Computed values

We ran rMS-RPBEl on the neutral point defect Cd_Si in thenardite-type cadmium orthosilicate (28-atom simulation cell) and found that its theoretical max. energy gap near EF is 1.210 eV and its theoretical electronic gap between occupied and empty levels is 0.000 eV.
In experiments on undoped LuPO4 (I41/amd), the optical gap is 8.6 eV (host exciton creation energy). When the point defect Ba_Lu in scheelite lutetium orthophosphate (substituted fraction x = 1/4) is calculated with HISS, the theoretical max. energy gap near EF is 4.714 eV, the theoretical electronic gap between occupied and empty levels is 2.880 eV, the total magnetic moment per cell is 1 Bohr magnetons and the largest single-site spin moment (m_max) is 0.399 Bohr magnetons.
Experimentally, undoped ZnTiO3 (R-3) has a band gap of 3.06 eV. When the point defect Se_Zn in hexagonal zinc metatitanate (substituted fraction x = 1/8) is calculated with DD-r2SCANH (remark: doubtful), the theoretical max. energy gap near EF is 2.833 eV.
We ran HSE06+D3(BJ) on the point defect S_Br in BaH5O3Br [P4/nmm, no. 129] (substituted fraction x = 1/4) and found that its theoretical max. energy gap near EF is 3.471 eV, its theoretical electronic gap between occupied and empty levels is 1.779 eV, its total magnetic moment per cell is 1 Bohr magnetons and its largest single-site spin moment (m_max) is 0.867 Bohr magnetons.
When the neutral point defect Vac_P (site 1 of 3) in In4P3Sb [P1, no. 1] (32-atom simulation cell) is calculated with B1WC (remark: doubtful: a missing or small moment may come from starting with too little spin, or none), the theoretical max. energy gap near EF is 0.416 eV, the theoretical electronic gap between occupied and empty levels is 0.000 eV, the total magnetic moment per cell is 0.000 Bohr magnetons and the largest single-site spin moment (m_max) is 0.000 Bohr magnetons.
We ran HSE06 on ZrBi3Ag3S8 [R-3m, no. 166] and found that its theoretical max. energy gap near EF is 1.272 eV and its theoretical electronic gap between occupied and empty levels is 1.272 eV.
We ran LDA on Al8P3As2Sb3 [Cm, no. 8] and found that its theoretical max. energy gap near EF is 0.460 eV and its theoretical electronic gap between occupied and empty levels is 0.460 eV.
We ran PBEsol0 on the point defect Zn_Hg in Hg3CdSe3Te [R3m, no. 160] (substituted fraction x = 1/12) and found that its theoretical max. energy gap near EF is 0.828 eV and its theoretical electronic gap between occupied and empty levels is 0.828 eV.
We ran HSE06 on PbMgSSe [P-6m2, no. 187] and found that its theoretical max. energy gap near EF is 1.173 eV and its theoretical electronic gap between occupied and empty levels is 1.173 eV.
We ran HSE06 on S substituting for Se (site 2 of 3) in CdZn5Se3Te3 [Cm] (1 in 9) and found that its theoretical max. energy gap near EF is 1.851 eV and its theoretical electronic gap between occupied and empty levels is 1.851 eV.
When Sn2Ge2SeTe3 [R3m, no. 160] is calculated with PBEsol, the theoretical max. energy gap near EF is 0.312 eV and the theoretical electronic gap between occupied and empty levels is 0.312 eV.
We ran r2SCAN on the point defect P_Ga in hexagonal GaYO3 [P63cm, no. 185] (substituted fraction x = 1/6) and found that its theoretical max. energy gap near EF is 2.533 eV and its theoretical electronic gap between occupied and empty levels is 2.533 eV.
When Al2GaP2Sb [I-4m2, no. 119] is calculated with TASK, the theoretical max. energy gap near EF is 1.768 eV and the theoretical electronic gap between occupied and empty levels is 1.768 eV.
We ran HSE06 on the neutral point defect Vac_Mg (6-fold site) in Al3GaMg2O8 [R3m, no. 160] (56-atom simulation cell) and found that its theoretical max. energy gap near EF is 3.885 eV, its theoretical electronic gap between occupied and empty levels is 1.153 eV, its total magnetic moment per cell is 2 Bohr magnetons and its largest single-site spin moment (m_max) is 0.547 Bohr magnetons.
We ran HSE06 on the point defect Cd_Y in YSrF5 [C2/c, no. 15] (substituted fraction x = 1/4) and found that its theoretical max. energy gap near EF is 5.089 eV, its theoretical electronic gap between occupied and empty levels is 3.117 eV, its total magnetic moment per cell is 1 Bohr magnetons and its largest single-site spin moment (m_max) is 0.480 Bohr magnetons.
We ran HSE06 on the neutral point defect Vac_I in Sn2BaF5I [Pmma, no. 51] (36-atom simulation cell) and found that its theoretical max. energy gap near EF is 2.881 eV and its theoretical electronic gap between occupied and empty levels is 0.000 eV.